Calculated properties

* w-AlN: r2SCAN mass density 3.27 g/cc, formation energy with respect to competing phases -1623 meV atom⁻¹, atomization energy per atom 5.82 eV/atom [experiment: density = 3.3 g/cm³ (wurtzite, 298 K), cohesive energy = 1113 kJ/mol (heats of formation)]
* tetragonal Th2MoC2 (I4/mmm): r2SCAN mass density 10.18 g/cc, formation energy with respect to competing phases 134 meV atom⁻¹, atomization energy per atom 6.77 eV/atom, density of states at the Fermi energy 0.45 per eV per atom
* orthorhombic CaZn (Cmcm): PBEsol minimum eigenvalue of the electron-phonon resistivity tensor ρe-ph at 300 K 12.08 μΩ-cm, ratio of the resistivity along the least conductive direction to that along the most conductive 2.67, phonon contribution to the electrical resistivity at 77 K (Ziman formula) 3.60 μΩ-cm, phonon-limited TCR at 300 K 0.348 % per K, Drude scattering time τ at 300 K 10.7 fs, PBEsol plasma energy 4.96 eV
* cubic NaAu2Sb (Fm-3m): r2SCAN mass density 11.02 g/cc, atomization energy per atom 2.80 eV/atom, density of states at the Fermi energy 0.265 per eV per atom
* M′-type NdTaO4: r2SCAN ε_inf 4.32, min ω_opt(Γ) 107 1/cm, highest zone-centre phonon wavenumber with the longitudinal-optical (LO) correction 827 1/cm, average polar-mode frequency ⟨ω⟩ 232 1/cm [experiment: NdTaO4 (M-type fergusonite, I2/a, C2/c): electronic permittivity = 4.57 (ceramic, 300 K, infrared reflectivity fit)]
* cubic MnNiGe (F-43m): r2SCAN mean atomic volume 14.5 Å3/atom
* monoclinic BiTaO4 (P2/c): r2SCAN modulus of rigidity 58 GPa, modulus of elasticity 151 GPa
* orthorhombic LiSn (Imma): r2SCAN formation energy with respect to competing phases 17 meV atom⁻¹, density of states at the Fermi energy 0.28 per eV per atom
* monoclinic CsRb2LuF6 (Pc): r2SCAN (remark: without LO-TO splitting) ω_max(Γ) 477 1/cm
* cubic K4Ta4Si3O18 (P-43m): r2SCAN E_f -2.89 eV/atom
* CaZnSb2 (P21/m): r²SCAN+rVV10 mean atomic volume 25.4 Å3/atom
* KThNbO5 (P4/nmm): r2SCAN E_f -3.19 eV/atom
* kesterite-type Cu2ZnGeSe4: r2SCAN mass density 5.54 g/cc, formation energy with respect to competing phases 3 meV atom⁻¹, atomization energy per atom 3.35 eV/atom [experiment: Cu2ZnGeSe4 (tetragonal): density = 5.54 g/cm³]
* orthorhombic CeBiO3(IO3) (Pca21): r2SCAN ε_inf 6.05
* orthorhombic BaPdS2 (Cmcm): r²SCAN+rVV10 with independent particles and HSE06's gap, at long wavelengths independent-particle birefringence Δn in the long-wavelength limit 0.413, independent-particle refractive index in the long-wavelength limit 2.62
* otavite (CdCO3) (R-3c): r2SCAN electron DOS mass 0.69 m_e, electron effective mass in the lightest direction 0.45 m_e, heaviest principal electron mass 1.64 m_e, splitting between the lowest and next conduction bands at the conduction band minimum 1.50 eV, m*_DOS,h 5.13 m_e, smallest principal effective mass of holes 1.49 m_e
* WO3 (C2/m): r²SCAN+U net spin moment 0.00 μB/atom
* Li7Si2 (P-3m1): r2SCAN mean atomic volume 14.8 Å3/atom
* tetragonal ThBe2Ge2 (I4/mmm): PBEsol mass density 8.13 g/cc, density of states at the Fermi energy 0.29 per eV per atom
* orthorhombic Li4FeAs2 (Pma2): r²SCANh r²SCANh bandgap Eg 1.58 eV, difference between the direct and fundamental band gaps (r2SCANh) 0.14 eV
* orthorhombic Y2Ni2Al (Immm): r2SCAN current spin polarization (I_maj − I_min)/(I_maj + I_min) 0.0 %, min. plasma freq. over all directions 2.64 eV, max. eigenvalue of the ωp tensor 4.88 eV, ρ0λ 15.2 10⁻¹⁶ Ω m², ρλ along the best axis 10.9 10⁻¹⁶ Ω m², worst-axis ρλ product 26.7 10⁻¹⁶ Ω m²
* Bi2In2Te2Se3 (R-3m): HSE06 computed electronic band gap 0.16 eV
* monoclinic CsBa2GeS4Cl (P21/c): r²SCAN+rVV10 min ω_opt(Γ) 43 1/cm, highest zone-centre phonon wavenumber with the longitudinal-optical (LO) correction 417 1/cm
* monoclinic K2PdF4 (C2/m): r2SCAN E_f -2.39 eV/atom
* orthorhombic Na2SnSe3 (Cmc21): the Bethe-Salpeter equation (on r²SCAN's bands) S1 exciton binding energy (BSE) 0.350 eV, E(first non-dark singlet) − E(S1) 0.000 meV
* rhombohedral ZrReH6 (R3m): r2SCAN (remark: the magnetic order is undecided) maximum atomic magnetic moment μ_max 0.33 μ_B, Js 0.16 T, Fermi-level spin polarization magnitude 100 %
* orthorhombic MgWB4 (Cmmm): r²SCAN, from the optical spectrum free-carrier plasma energy 1.85 eV
* monoclinic RbTlSb2Te4 (P2/m): r²SCAN, of the electrons alone n_max − n_min 0.754, RI 4.131
* rhombohedral ScInS3 (R-3): r²SCAN+rVV10 mass density 3.96 g/cc, formation energy with respect to competing phases 31 meV atom⁻¹, atomization energy per atom 4.68 eV/atom
* rhombohedral TlYTe2 (R-3m): r²SCAN+rVV10 CBM effective mass 0.61 m_e
* cubic Dy4RhAl (F-43m): r2SCAN mean atomic volume 25.2 Å3/atom
* rhombohedral RbSc3Bi2Te2 (R-3m): PBEsol E_f -0.98 eV/atom